Formula, Space group, System, Functional, Remark, Result, lab value
AgRu₃Ti₄, Pmmm, -, hybrid DFT (HSE06), doubtful: it includes the strain energy of another functional's geometry, formation energy from the elements -0.62 eV/atom, -
Al₃Ga₂Sb₅, R3m, at 4 GPa, DFT (r2SCAN), -, frequency of the lowest Γ-point optical mode (negative values denote imaginary frequencies) 35.70 cm-1, -
CuMgO₂, P4/mmm, -, MACE-MPA-0 (machine-learned potential), -, frequency of the lowest Γ-point optical mode (negative values denote imaginary frequencies) -220.9 cm-1, -
InCu₄Sr, F4̄3m, -, DFT-PBEsol, -, bulk resistivity at room temperature 16.6 μΩ cm, -
Zr₂ScLa₃Mg₂O₂, Fmmm, -, DFT-PBEsol, -, transverse wave speed cT in a polycrystalline solid 2.734 km s⁻¹; Debye temperature from elastic constants 326.1 K, -
AlBN₂, P4̄m2, +1.5% equibiaxial strain in (110), DFT (r2SCAN), -, "frequency of the lowest Γ-point optical mode (negative values denote imaginary frequencies) 432.1 cm-1; κl,avg (300 K) 79.94 W/m·K; κph(300 K) perpendicular to the c axis 85.59 W/m·K; average lattice thermal conductivity of the isotopically pure crystal at 300 K 81.89 W/m·K", -
lutetium tantalate, I4₁/a, -, N12, -, mean electronic dielectric constant ε∞ 4.488; direction-averaged n(0) 2.118; ne − no -0.059, "LuTaO4 (M'-type fergusonite, P2/a, P2/c): electronic permittivity = 4.18 (ceramic, 300 K, infrared reflectivity fit)"
YMoC2, P63/mmc, -, DFT (r2SCAN), -, density of states within about 0.2 eV of the Fermi energy 0.414 states/eV per atom, -
MoTa₈W₃, Immm, at 8 GPa, DFT (r2SCAN), -, density of states within about 0.4 eV of the Fermi energy 0.884 states/eV per atom, -
Mg₂NaCsP₂, P4mm, -, DFT (r2SCAN), -, average volume per atom 27.2 Å^3/atom, -
AlTaC₂, P4/mmm, -, DFT (r2SCAN), -, average volume per atom 10.5 Å^3/atom, -
MnAuCuGeSe₄, I4̄, -, PBEsol+DMFT, -, largest screened d-shell local moment in the paramagnetic phase 4.483 μB; highest instantaneous on-site magnetic moment of the d electrons 4.528 μB, -
Al₃Li₂Sr, P6/mmm, -, hybrid DFT (HSE06), -, average volume per atom 20.5 Å^3/atom, -
MnCrCaP₂, I4̄m2, -, hybrid DFT (HSE06), doubtful: it relaxed to a cell whose proportions differ from the given one's by over 8%, average volume per atom 17.8 Å^3/atom, -
AlAgZr₂, P4/mmm, "ε = +1.5% along [110], all other strain components zero", DFT-PBEsol, "doubtful: the average over energy may be far from the value at the Fermi level itself, and can even change the other way", density of states within about 0.2 eV of the Fermi energy 0.803 states/eV per atom, -
Hg₂Cu₄SiGeS₈, Pm, -, DFT-PBEsol, -, frequency of the lowest Γ-point optical mode (negative values denote imaginary frequencies) 32.94 cm-1, -
Cd₄SSe₃, Pm, +0.8% equibiaxial strain in (001), Stillinger-Weber (force field), -, average volume per atom 27.2 Å^3/atom, -
AlYF₆, Fm3̄m, "+3% (001) biaxial strain, out-of-plane dimension fixed", DFT (r2SCAN), without LO-TO splitting, highest-frequency Γ mode without LO–TO splitting 611 cm-1, -
MoSeTe, P63mc, -, optB88-vdW, doubtful: it includes the strain energy of another functional's geometry, formation energy from the elements -0.26 eV/atom, -
Fe₃Cd₂Si, R3̄m, +2.4% equibiaxial strain in (0001), DFT (r2SCAN), -, net spin moment 1.26 μB per atom, -
Pb₄S₃Se, Pmmm, -, r2SCAN+SOC, -, average volume per atom 27.2 Å^3/atom, -
MoTi₃Hf₂N₆, P3̄m1, -, r2SCAN+rVV10, -, formation energy from the elements -1.69 eV/atom, -
KBiSn2O6, P4mm, -, hybrid DFT (HSE06), without LO-TO splitting, highest-frequency Γ mode without LO–TO splitting 763 cm-1, -
Pb2Si3Ge5, R3m, -, MS2, doubtful: it includes the strain energy of another functional's geometry, formation energy from the elements 0.25 eV/atom, -